Calculated properties

hexagonal nickel silicide Ni<sub>7</sub>Si<sub>4</sub> (P-6m2, No. 187) was studied in GGA-PBE, where its formation energy equals -0.47 eV atom⁻¹.

A 2D sheet of orthorhombic Hg<sub>2</sub>SiO<sub>4</sub> (Fddd, No. 70) (layer count 1) was studied in PBE+D3(BJ), where its formation energy equals -1.17 eV atom⁻¹.

rhombohedral NbBSi<sub>2</sub> (R3m, No. 160) was studied in PET-OMat-S (machine-learned potential) (remark: doubtful: it relaxed to a cell whose proportions differ from the given one's by over 8%), where its formation energy equals 0.11 eV atom⁻¹.

Within MACE-MPA-0+D3(BJ) (machine-learned potential), rhombohedral InSbSe<sub>3</sub> (R3m, No. 160) is found to have a formation energy of -0.43 eV atom⁻¹.

rhombohedral zirconium titanium nitride ZrTiN<sub>2</sub> (R-3m, No. 166) was studied in vdW-DF-cx (remark: doubtful: it includes the strain energy of another functional's geometry), where its formation energy equals -1.95 eV atom⁻¹.

cubic LiCa<sub>4</sub>B<sub>3</sub>N<sub>6</sub> (Im-3m, No. 229) was studied in DFT-LDA (remark: doubtful: it includes the strain energy of another functional's geometry), where its formation energy equals -1.38 eV atom⁻¹.

MgCd3SSe3 (R3m) was studied in SevenNet-l3i5 (machine-learned potential), where its formation energy equals -0.78 eV atom⁻¹.

orthorhombic Al<sub>3</sub>InPAs<sub>2</sub>Sb (Amm2, No. 38) was studied in PET-OMat-S (machine-learned potential), where its formation energy equals -0.10 eV atom⁻¹.

trigonal TiSSe (P3m1, No. 156) was studied in optB88-vdW (remark: doubtful: it includes the strain energy of another functional's geometry), where its formation energy equals -1.34 eV atom⁻¹.

Within MACE-MPA-0 (machine-learned potential), a 2D sheet of BiSbS<sub>3</sub> is found to have a formation energy of -0.30 eV atom⁻¹.

orthorhombic perovskite LaScO<sub>3</sub> was studied in GGA-PBE (remark: doubtful: it includes the strain energy of another functional's geometry), where its formation energy equals -3.52 eV atom⁻¹.

Within PET-OMat-S (machine-learned potential), monoclinic strontium lanthanum tantalum arsenide Sr<sub>2</sub>LaTaAs<sub>4</sub> (C2/m, No. 12) is found to have a formation energy of -0.97 eV atom⁻¹.

trigonal lead zirconium titanium oxide Pb<sub>3</sub>Zr<sub>2</sub>TiO<sub>9</sub> (P3m1, No. 156) was studied in GGA-PBE, where its formation energy equals -2.44 eV atom⁻¹.

orthorhombic indium gallium antimonide InGa<sub>2</sub>Sb<sub>3</sub> (Imm2, No. 44) was studied in PET-MAD-S 1.6 (machine-learned potential), where its formation energy equals -0.23 eV atom⁻¹.

monoclinic Ga<sub>2</sub>S<sub>3</sub> (Cc, No. 9) was studied in GGA-PBEsol (remark: doubtful: it includes the strain energy of another functional's geometry), where its formation energy equals -0.67 eV atom⁻¹. Experimentally, it has a formation enthalpy of -516 kJ/mol (298 K, thermochemical tables).

Within PET-OMat-S (machine-learned potential), tetragonal Mo<sub>2</sub>Cr intermetallic (I4/mmm, No. 139) is found to have a formation energy of 0.07 eV atom⁻¹.